First-principles data

C3NH5Br (P-1) by rVV10 -> volume 10.7 Å³/atom; vs observed: volume = 10.66 Å³/atom (100 K, diffraction)
MgLaRhGe2 (I-4m2), Ba substituting for La, 1 in 5 by HISS -> density of states within about 0.4 eV of the Fermi level 0.374 states/eV per atom
Pd5Pt3W (Imm2) by PET-OMAD-S (machine-learned potential) -> volume 14.7 Å³/atom
RbNaCdO2, (001) film, about 7 Å thick (on the ordered crystal's own axes), with Tl for the outermost Rb by HISS -> electron affinity 1.82 eV
Co3Mn4Rh(100) slab (I4/mmm), 6.1 Å film by PBEsol -> density of states within about 0.2 eV of the Fermi level 1.204 states/eV per atom, spin polarisation near the Fermi level 28.36 %, largest spin moment on one atom 3.356 μB
In5Sn(10-10) slab (R32), 6.6 Å film by r2SCAN (remark: doubtful: it includes the strain energy of another functional's geometry) -> surface energy 0.30 J/m2
AtCoO6Ra(11-20) slab (P312), 5.2 Å film by LDA -> calculated band gap 0.22 eV
AlBaGa2Zn (I-4m2), point defect V_{Ba} (q = 0), 25-atom cell by HSE06 -> density of states within about 0.4 eV of the Fermi level 0.326 states/eV per atom